Computed values

Zn2HfO4 [Fd-3m] by PBEsol → formation enthalpy -2.24 eV per atom
WVIr2 [P4/mmm] by PBEsol → average volume per atom 14.1 Å³ per atom
Zr3STe3Se2 [P1] by r2SCAN+D3(BJ) → G_Hill 20.44 GPa, Young's modulus (Voigt–Reuss–Hill average) 49.53 GPa, polycrystalline Poisson's ratio ν (Hill average) 0.211
HfSnO4 [P21/c] by DSH → calculated smallest direct gap 5.413 eV
ScAlPAs [R3m] by r2SCAN → min. optical phonon freq. at Γ (imag. as negative) 34.51 cm^-1
gamma-silicon nitride, +1% biaxial strain in the (111) plane by sX-LDA → average volume per atom 8.1 Å³ per atom [expt.: unstrained Si3N4 (P63/m): volume = 10.39 Å³/atom (150 K, diffraction)]
CaIn2PbBr6 [R3], -3% uniaxial strain along [0001] by PBEsol → total energy per atom referenced to zero strain 0.828 meV atom⁻¹, σ (uniaxial, tension positive) -0.243 GPa
In3GaSe4 [R3m], -0.8% uniaxial strain along [11-20] by MACE-MPA-0+D3(BJ) (machine-learned potential) → total energy per atom referenced to zero strain 0.347 meV atom⁻¹, σ (uniaxial, tension positive) -0.487 GPa
Ta2GeSi3 [P4mm] by HSE06 → min. optical phonon freq. at Γ (imag. as negative) 135.2 cm^-1
In5GaS8 [I-4], at 2 GPa by r2SCAN → average volume per atom 22.4 Å³ per atom
Si7C [P-4m2], +1% biaxial strain in the (001) plane by WC → calculated energy band gap 0.00 eV
Au6InSn [Fm-3m] by HSE06 → D(E) averaged from about 0.2 eV below to about 0.2 eV above EF 0.241 states/eV per atom
BaRhIrSi2 [I-4m2] by SG4 → formation enthalpy -0.86 eV per atom
lime (calcium oxide), +3% uniaxial strain along [110] by r2SCAN → total energy per atom referenced to zero strain 7.046 meV atom⁻¹, σ (uniaxial, tension positive) 5.539 GPa
KHBrI [P1] by r2SCAN → average volume per atom 38.6 Å³ per atom
GaAl2P3 [I-4m2] by r2SCAN (remark: without LO-TO splitting) → ω_max(Γ) 460 cm^-1